First-principles data

We ran r2SCAN+rVV10 on AgAuIn2Se4 (Pc) and found that its heat of formation is -0.43 eV/atom. We ran PBE with independent particles and HSE06's gap on HoScS3 (R32) (gap: HSE06, wavelength: 589, thickness: 500) and found that its ion-clamped dielectric constant within the independent-particle approximation (IPA) is 6.65. When Rb2AgSb (Cmcm) is calculated with HSE06, the calculated minimum direct band gap is 1.85 eV. When Rb2AgFeBr6 (I4/m) is calculated with r2SCAN+rVV10, the maximum local magnetic moment is 3.87 μB, the Js is 0.00 T and the energy of the lowest non-ferromagnetic order relative to the ferromagnetic state is -71 meV per magnetic atom. When KLu(CO3)2 (C2/c) is calculated with r2SCAN+rVV10, the volume is 12.3 Å^3/atom. We ran HSE06+D3 on tetragonal LaBiOS2 and found that its calculated minimum direct band gap is 1.18 eV, its calculated band-gap energy (incl. SOC) is 0.61 eV, its crystallographic density Dx is 6.51 g/cm^3 and its energy above the convex hull of competing phases is 9 meV atom⁻¹. Measurements on LaBiOS2 (P4/nmm) find a band gap of 1.0 eV (tetragonal layered, CeOBiS2 type, powder, diffuse reflectance) and an optical gap of 1.0 eV (from a Tauc plot that assumes a direct transition, at an unstated temperature, by diffuse reflectance, on a powder). When Ca2Y3Si3 (P63/mcm) is calculated with r2SCAN, the crystallographic density Dx is 3.51 g/cm^3, the energy above the convex hull of competing phases is 31 meV atom⁻¹, the E_coh per atom is 4.49 eV/atom and the density of states at the Fermi energy is 0.12 per eV per atom. When Cs2OsCl4F2 (I4/mmm) is calculated with r2SCAN+rVV10, the crystallographic density Dx is 4.31 g/cm^3, the energy above the convex hull of competing phases is 5 meV atom⁻¹ and the E_coh per atom is 3.80 eV/atom.